First-principles data

As3GaN4 (P3m1); GGA-PBEsol; average volume per atom: 16.1 Å³/atom
hexagonal VSi2, -2.4% uniaxial strain along [11-20]; rSCAN; density of states within about 0.2 eV of the Fermi energy: 0.548 states/eV per atom
Cu3S2Se (P-6m2); GGA-PBE (remark: doubtful: it includes the strain energy of another functional's geometry); E_form: -0.16 eV/atom
Bi2Al4O9 (Pbam), +2% biaxial strain in the (001) plane, other dimensions held; GGA-PBE; strain energy: 7.348 meV/atom; average in-plane stress (tensile positive): 4.574 GPa
CsAsF6 (R-3); RPBE; average electron effective mass: 1.33 m₀
ZrW3Si4 (Pmm2), on the lattice of ZrTi3Si4; DFT-LDA; density of states within about 0.2 eV of the Fermi energy: 0.703 states/eV per atom
GaAlNAs (P3m1), -3% biaxial strain in the (0001) plane; PBE+D3; average volume per atom: 16.0 Å³/atom
Zr2GeSiO8 (I-4); HSEsol; theoretical electronic band gap: 6.03 eV
CdZn4Se5 (I-4m2); SevenNet-0+D3(BJ) (machine-learned potential); E_form: -0.65 eV/atom
BeTaMoNi3 (P-3m1); GGA-PBE; a-axis lattice constant: 4.743 Å; cell length c: 7.465 Å
Pb4SSe3 (P4/mmm), -1.5% uniaxial strain along [001]; GGA-PBE (remark: without LO-TO splitting); highest optical phonon frequency at Γ: 181 1/cm
Hg5Se4Te (I-4m2), -1% uniaxial strain along [001]; GGA-PBEsol; a-axis lattice constant: 4.432 Å; cell length c: 30.44 Å; ρ_calc: 8.035 g/cm³; ⟨dNN⟩: 2.676 Å; shortest center-to-vertex distance in the Te coordination polyhedron: 2.787 Å; d_max from Te to its first coordination shell: 2.787 Å
dhcp Al (P63/mmc), +2.25% shear strain between [1-100] and [11-20]; PET-MAD-S 1.6 (machine-learned potential) (remark: without LO-TO splitting); highest optical phonon frequency at Γ: 338 1/cm
rutile HfO2 (P42/mnm), +3% biaxial strain in the (001) plane, other dimensions held; r²SCAN; theoretical Eg (direct): 4.244 eV [measured: unstrained HfO2 (phase not stated): smallest direct gap 5.9 eV]
BaPd2PAs (P4mm); GGA-PBEsol; average volume per atom: 20.7 Å³/atom
TlNa2 (P6/mmm); GGA-PBE; average volume per atom: 29.6 Å³/atom [measured: TlNa2 (C2221): volume 30.14 Å³/atom (diffraction)]